DFT results

We ran SevenNet-0 (machine-learned potential) on Co2HfNiSi4 (Pm, #6) and found that its volume is 13.3 Å^3/atom. When In2Ni (P-3m1, #164) is calculated with MACE-MPA-0 (machine-learned potential), the volume is 20.3 Å^3/atom. We ran GFN1-xTB (tight binding) on S2W (P63/mmc, #194) (ε_[1-100] = -0.75%, uniaxial) and found that its volume is 17.0 Å^3/atom. Experiment gives unstrained S2W (P63/mmc) a volume of 17.68 Å³/atom (diffraction). When calcite-type BInO3 (-3% biaxial strain parallel to (10-10)) is calculated with DFT (PBEsol), the volume is 10.2 Å^3/atom. In the lab, unstrained BInO3 (R-3c) shows a volume of 10.36 Å³/atom (296 K, diffraction). When CuO2Sn (P4mm, #99) is calculated with r2SCAN+D3(BJ) (remark: doubtful: it relaxed to a cell whose proportions differ from the given one's by over 8%), the volume is 16.1 Å^3/atom. When ordered Sr0.5Ca0.5Zr0.5Ti0.5O3 (P4/n, #85) (ε_[110] = +1.2%, uniaxial) is calculated with rigid-ion Morse (force field), the volume is 12.8 Å^3/atom. When Ba2O6RuZr (Fm-3m, #225) (at 1.5 gigapascals) is calculated with MACE-MPA-0 (machine-learned potential), the volume is 14.2 Å^3/atom. When BiHfKO6Sr (P42/mmc, #131) is calculated with SevenNet-0 (machine-learned potential), the volume is 14.8 Å^3/atom. When CoRh (P-6m2, #187) is calculated with DFT (PBE), the volume is 12.8 Å^3/atom. When Al2LaLuO6 (I-42m, #121) (ε_[001] = +2.4%, uniaxial) is calculated with PET-OMAD-S (machine-learned potential), the volume is 10.6 Å^3/atom. When In4NP3 (P-43m, #215) (-1.6% biaxial strain parallel to (001)) is calculated with GFN1-xTB (tight binding), the volume is 23.9 Å^3/atom. We ran DFT (PBEsol) on FNbSe2 (P212121, #19) and found that its volume is 23.9 Å^3/atom. When ordered W0.5Mo0.5 (Cmmm, #65) (-2% biaxial strain parallel to (100)) is calculated with DFT (PBE), the volume is 15.6 Å^3/atom. We ran DFT-LDA on CoCuIn2 (P4/mmm, #123) (remark: not the ground state) and found that its volume is 14.9 Å^3/atom. We ran WC on MoNbSi6Ti (P2, #3) and found that its volume is 13.9 Å^3/atom. When FeIrNi2 (Fm-3m, #225) is calculated with SevenNet-0 (machine-learned potential), the volume is 11.8 Å^3/atom. We ran PET-OMAD-S (machine-learned potential) on C3Si (P-4m2, #115) and found that its volume is 7.9 Å^3/atom. We ran MACE-MPA-0 (machine-learned potential) on O8ScSi2Ta (I-4m2, #119) (-0.75% biaxial strain parallel to (110)) and found that its volume is 10.7 Å^3/atom. We ran WC on B4CoPt3 (Pm, #6) and found that its volume is 10.6 Å^3/atom. We ran PET-OMat-S (machine-learned potential) on PbCdS2 (P3m1) and found that its volume is 30.8 Å^3/atom. We ran DFT (PBE) on fcc Ti and found that its volume is 17.5 Å^3/atom. When Ti (P63/mmc) is measured, the volume is 17.66 Å³/atom (diffraction). When CGeTe4 (Cc, #9) is calculated with MACE-MPA-0 (machine-learned potential), the volume is 33.2 Å^3/atom. When IrCu2 (P-3m1) is calculated with DFT (PBEsol), the volume is 12.5 Å^3/atom. When ordered LiTa0.5Nb0.5O3 (P4/mmm, #123) is calculated with DFT (PBE), the volume is 12.4 Å^3/atom.